First-principles data

We ran GGA-PBE on CoMnSc (Amm2, No. 38) ((100) biaxial strain, ε = -1%) (remark: doubtful) and found that its total magnetic moment per atom is 0.3 μB per atom.
We ran GGA-PBE on ilmenite SnCoO3 (constrained to the MnSnO3 lattice) and found that its total magnetic moment per atom is 0.0 μB per atom.
We ran PBE+U on ReEuC2 (Cmcm, No. 63) and found that its total magnetic moment per atom is 1.7 μB per atom.
We ran GGA-PBE on Al3CuNiCo (Pm, No. 6) (-2.25% biaxial strain in (010), no Poisson relaxation) and found that its total magnetic moment per atom is 0.1 μB per atom.
We ran GGA-PBE on AuFeV2 (P4/mmm, No. 123) (under an applied pressure of 16 GPa) (remark: doubtful) and found that its total magnetic moment per atom is 0.2 μB per atom.
We ran WC on AlCoLa2O6 (P4/mmm, No. 123) and found that its total magnetic moment per atom is 0.1 μB per atom.
When MnRb3O3 (P21/c, No. 14) is calculated with PBE+U, the total magnetic moment per atom is 0.0 μB per atom.
When Ni2Co2SiGe (P3m1, No. 156) is calculated with GGA-PBE, the total magnetic moment per atom is 0.0 μB per atom.
We ran GGA-PBEsol on Pt2Co3Fe3 (Pmmm, No. 47) (+2.25% uniaxial strain parallel to [100]) and found that its total magnetic moment per atom is 1.8 μB per atom.
We ran DFT-LDA on monoclinic Cr3Se4 (+1% uniaxial strain parallel to [010]) and found that its total magnetic moment per atom is 1.4 μB per atom.
We ran DFT-LDA on VZnO2S (P4/mmm, No. 123) and found that its total magnetic moment per atom is 0.1 μB per atom.
We ran PBE+U on Co2LuKF8 (I422, No. 97) and found that its total magnetic moment per atom is 0.5 μB per atom.
When CoMnV2 (P4/mmm, No. 123) is calculated with vdW-DF-cx, the total magnetic moment per atom is 0.3 μB per atom.
When V3MoO8 (C2/m, No. 12) is calculated with rev-vdW-DF2, the total magnetic moment per atom is 0.4 μB per atom.
When V2LiO4 (P21/m, No. 11) (-4.5% uniaxial strain parallel to [001]) is calculated with GGA-PBEsol, the total magnetic moment per atom is 0.4 μB per atom.
When perovskite MnRbF3 (Pm-3m, No. 221) ((001) biaxial strain, ε = +1%) is calculated with AM05, the total magnetic moment per atom is 0.0 μB per atom.
When FeSi (Fm-3m, No. 225) is calculated with TPSS (remark: not the ground state), the total magnetic moment per atom is 0.8 μB per atom. In experiments on FeSi (phase not stated), the saturation moment per atom is 0.1 μB (5 K, disordered alloy, per Fe atom, magnetisation measurements).
When FeRu (Cmmm, No. 65) (under an applied pressure of 8 GPa) is calculated with GGA-PBE, the total magnetic moment per atom is 1.6 μB per atom.
When InNiAg2F7 weberite is calculated with r²SCAN, the total magnetic moment per atom is 0.0 μB per atom. Experimentally, it has a saturation moment per atom of 0.00255 μB (spontaneous moment, extrapolated to 0 K, magnetisation).
When bcc Fe (Im-3m) is calculated with GGA-PBE, the total magnetic moment per atom is 2.1 μB per atom. In the lab, Fe (Im-3m) shows a saturation moment per atom of 2.22 μB (from saturation magnetisation).
We ran vdW-DF-cx on PdPtFeCr (Pmm2, No. 25) ([001]–[010] shear strain: +1.12%) and found that its total magnetic moment per atom is 0.0 μB per atom.
When Co3ScP2 (P6/mmm, No. 191) is calculated with GGA-PBE, the total magnetic moment per atom is 0.0 μB per atom.
When NiS (P63/mmc, No. 194) (constrained to the NiSe lattice) is calculated with WC, the total magnetic moment per atom is 0.0 μB per atom.
When CoNiLaGe2 (I-4m2, No. 119) is calculated with GGA-PBEsol, the total magnetic moment per atom is 0.3 μB per atom.
When NiCoC2O6 (R-3, No. 148) is calculated with GGA-PBE, the total magnetic moment per atom is 0.1 μB per atom.
When Cu2Ag2TeO6 (C2/m, No. 12) (constrained to the Na2Cu2TeO6 lattice) is calculated with GGA-PBEsol, the total magnetic moment per atom is 0.0 μB per atom.
We ran GGA-PBEsol on RuPb2GeO6 (I4/m, No. 87) and found that its total magnetic moment per atom is 0.2 μB per atom.
When Ni2O2Se (I41md, No. 109) (under an applied pressure of 4.5 GPa) is calculated with DFT-LDA, the total magnetic moment per atom is 0.4 μB per atom.
When TaNiNaO4 (P4322, No. 95) is calculated with PBE+U, the total magnetic moment per atom is 0.3 μB per atom.
We ran GGA-PBEsol on Co6RhRu (Pmm2, No. 25) ([010]–[001] shear strain: +3.6%) and found that its total magnetic moment per atom is 1.1 μB per atom.
We ran PBE+D3(BJ) on SbVSe4 (P-6m2, No. 187) (+2% biaxial strain in (0001), no Poisson relaxation) and found that its total magnetic moment per atom is 0.2 μB per atom.
When SrRuO3 (I4/mcm) (+3.6% uniaxial strain along [100], other dimensions held) is calculated with GGA-PBEsol, the total magnetic moment per atom is 0.3 μB per atom. In the lab, unstrained SrRuO3 (orthorhombic distorted perovskite (GdFeO3 type), Pnma) shows a saturation moment per atom of 0.28 μB (high-field magnetization).